DFT results

1. MnGa (P4/mmm), on the lattice of TiGa: optB88-vdW density of states within about 0.2 eV of the Fermi energy 0.634 states/eV per atom, mean Fermi speed 4.207 10⁵ m/s, spin polarization around the Fermi energy -31.50 %, highest spin moment of any atom 2.974 Bohr magnetons
2. TiNbSi4 (F222, #22), (001) in-plane biaxial strain of -1.5%: GGA-PBE density of states within about 0.2 eV of the Fermi energy 0.261 states/eV per atom
3. CrB-type VB: GGA-PBE density of states within about 0.2 eV of the Fermi energy 0.306 states/eV per atom, mean Fermi speed 3.871 10⁵ m/s
4. alpha-Sn: PBE+SOC density of states within about 0.2 eV of the Fermi energy 0.084 states/eV per atom
5. W7Mo (C2/m): GGA-PBE density of states within about 0.2 eV of the Fermi energy 0.481 states/eV per atom
6. HfTiSi2 (P21/m, #11): GGA-PBE density of states within about 0.2 eV of the Fermi energy 0.277 states/eV per atom
7. InNaO (P4/mmm, #123), (001) in-plane biaxial strain of -2.4%: r²SCAN density of states within about 0.2 eV of the Fermi energy 0.185 states/eV per atom, mean Fermi speed 6.480 10⁵ m/s
8. MoTiN2 (P4/mmm, #123), same cell size and shape as ZrTiN2: LAK density of states within about 0.2 eV of the Fermi energy 0.695 states/eV per atom, mean Fermi speed 4.662 10⁵ m/s
9. NbWTe4 (P-6m2, #187): rVV10 density of states within about 0.2 eV of the Fermi energy 0.581 states/eV per atom, arithmetic mean of the Voigt and Reuss shear moduli 23.40 GPa, modulus of elasticity (Hill average) 58.54 GPa, single-crystal elastic constant C11 102.9 GPa, single-crystal elastic constant C12 31.35 GPa, single-crystal elastic constant C13 16.70 GPa
10. CoRu (R-3m): GGA-PBEsol (remark: doubtful) density of states within about 0.2 eV of the Fermi energy 1.395 states/eV per atom, spin polarization around the Fermi energy 3.07 %, highest spin moment of any atom 0.638 Bohr magnetons
11. TiTaC2 (P63mc, #186): GGA-PBEsol density of states within about 0.2 eV of the Fermi energy 0.445 states/eV per atom
12. bcc Ta, strained +2.25% in shear between [110] and [001]: AM05 density of states within about 0.2 eV of the Fermi energy 1.290 states/eV per atom, mean Fermi speed 6.152 10⁵ m/s, E(ε) − E(0) 2.228 meV/atom, shear stress σ_s 1.863 GPa
13. CoPd2Pt (Cm, #8), same cell size and shape as CoPd2Ni: revPBE density of states within about 0.2 eV of the Fermi energy 1.013 states/eV per atom, mean Fermi speed 3.161 10⁵ m/s, spin polarization around the Fermi energy -53.28 %, highest spin moment of any atom 2.044 Bohr magnetons
14. Ru (Fm-3m): GGA-PBE density of states within about 0.2 eV of the Fermi energy 1.113 states/eV per atom, mean Fermi speed 6.667 10⁵ m/s, arithmetic mean of the Voigt and Reuss shear moduli 189.7 GPa, modulus of elasticity (Hill average) 472.0 GPa, single-crystal elastic constant C11 476.3 GPa, single-crystal elastic constant C12 223.3 GPa [observed: Ru (P63/mmc): shear modulus 172.6 GPa, Young's modulus 411.88 GPa]
15. MoVN2 (P4/mmm, #123): AM05 density of states within about 0.2 eV of the Fermi energy 0.807 states/eV per atom, mean Fermi speed 3.989 10⁵ m/s
16. BiTaSe4 (P-6m2), +0.75% biaxial strain in the (0001) plane: PBE+D3(BJ) density of states within about 0.2 eV of the Fermi energy 0.749 states/eV per atom, E(ε) − E(0) 0.985 meV/atom, average in-plane normal stress (+ tensile, − compressive) 0.916 GPa
17. YPt2InP (P4/nmm): r²SCAN density of states within about 0.2 eV of the Fermi energy 0.638 states/eV per atom
18. Ir7Ni (C2/m, #12): GGA-PBE density of states within about 0.2 eV of the Fermi energy 1.080 states/eV per atom
19. NbMo3C2N2 (P3m1, #156), -0.8% [11-20] uniaxial strain: GGA-PBEsol density of states within about 0.2 eV of the Fermi energy 0.331 states/eV per atom, E(ε) − E(0) 1.148 meV/atom, axial stress under uniaxial loading (tensile positive) -4.312 GPa
20. PbOS (P4/nmm, #129): r²SCAN+rVV10 density of states within about 0.2 eV of the Fermi energy 0.627 states/eV per atom
21. HfAlB4 (Pmmm, #47): DFT-LDA density of states within about 0.2 eV of the Fermi energy 0.136 states/eV per atom
22. fluorite-type LuH2 (Fm-3m, #225): MS2 density of states within about 0.2 eV of the Fermi energy 0.188 states/eV per atom, mean Fermi speed 7.403 10⁵ m/s
23. Ni (Fm-3m, #225): r²SCAN density of states within about 0.2 eV of the Fermi energy 1.393 states/eV per atom, mean Fermi speed 3.303 10⁵ m/s, spin polarization around the Fermi energy -79.81 %, highest spin moment of any atom 0.744 Bohr magnetons [observed: ordered moment 0.62 μB (for Ni, neutron scattering)]
24. PdAg3 (I4/mmm, #139): GGA-PBEsol density of states within about 0.2 eV of the Fermi energy 0.297 states/eV per atom, mean Fermi speed 9.833 10⁵ m/s
25. RuCoNi (I4mm, #107): GGA-PBE density of states within about 0.2 eV of the Fermi energy 1.421 states/eV per atom, mean Fermi speed 2.992 10⁵ m/s, spin polarization around the Fermi energy -4.00 %, highest spin moment of any atom 0.909 Bohr magnetons
26. B2 TiPt (Pm-3m, #221): GGA-PBE density of states within about 0.2 eV of the Fermi energy 1.463 states/eV per atom, mean Fermi speed 3.786 10⁵ m/s
27. Ni6GeSi (P4/mmm, #123): GGA-PBE (remark: doubtful) density of states within about 0.2 eV of the Fermi energy 0.493 states/eV per atom
28. In2GaAlSe6 (R3, #146): PBEsol+D3(BJ) (remark: doubtful: the k-mesh, or the interpolation on it, may be too coarse) density of states within about 0.2 eV of the Fermi energy 0.019 states/eV per atom
29. NbZr2O6 (P-3m1, #164): r²SCAN+D3(BJ)-ATM (remark: doubtful: the average over energy may be far from the value at the Fermi level itself, and can even change the other way) density of states within about 0.2 eV of the Fermi energy 0.673 states/eV per atom
30. rutile NbO2: GGA-PBE density of states within about 0.2 eV of the Fermi energy 0.522 states/eV per atom
31. TaZrN (P4/nmm, #129): LAK density of states within about 0.2 eV of the Fermi energy 0.505 states/eV per atom
32. TmN (Fm-3m): r²SCAN density of states within about 0.2 eV of the Fermi energy 2.261 states/eV per atom, mean Fermi speed 1.006 10⁵ m/s, spin polarization around the Fermi energy -98.60 %, highest spin moment of any atom 1.794 Bohr magnetons